ZrNCl (R-3m), -4.5% biaxial strain in the (0001) plane by r2SCAN+D3(BJ) -> lattice constant a 3.442 Å, lattice constant c 28.50 Å, density 4.792 g/cm³, mean distance to the nearest neighbour 2.275 Å, shortest distance from N to its first shell of neighbours 2.054 Å, longest distance from N to its first shell of neighbours 2.263 Å [experiment: unstrained ZrNCl (R-3m): a = 3.605, c = 27.672 Å (single crystal, single-crystal X-ray diffraction)]
Bi2SSeTe (R3m) by PBE+D3(BJ) -> hole mass (harmonic mean over directions) 0.256 m_e
AuAlPt2F12 (P-1) by WC (remark: doubtful: it includes the strain energy of another functional's geometry) -> formation energy -1.7 eV/atom
BaMoS3 (P63/mmc) by PBEsol -> magnetic moment 0.3 μB/atom
Ga4Al4P7As (P3m1), +1% uniaxial strain along [0001] by PBEsol -> electron effective mass 0.30 m_e
GeSi2O6 (C222) by PBE -> electron effective mass 0.54 m_e
Ga3In2Sb5 (R3m) by PBEsol -> volume 31 Å³/atom
YScInN3 (P3m1), -1.5% biaxial strain in the (0001) plane by PBE -> energy relative to the unstrained cell 7.379 meV/atom, mean in-plane stress, positive in tension -6.153 GPa
BaAl2HfO6 (P4/mmm) by GW (G0W0@PBEsol) -> theoretical band gap 3.6 eV
RuNiAl3 (I4mm) by PET-OMat-S (machine-learned potential) (remark: without LO-TO splitting) -> highest zone-center phonon 418 cm-1
wurtzite AlP (P63mc) by r²SCAN -> lattice constant a 3.862 Å, lattice constant c 6.346 Å, density 2.348 g/cm³, mean distance to the nearest neighbour 2.367 Å [experiment: AlP (F-43m): density 2.42 g/cm³]
TiNbRu2 (P4/mmm) by PBEsol -> bulk modulus 245 GPa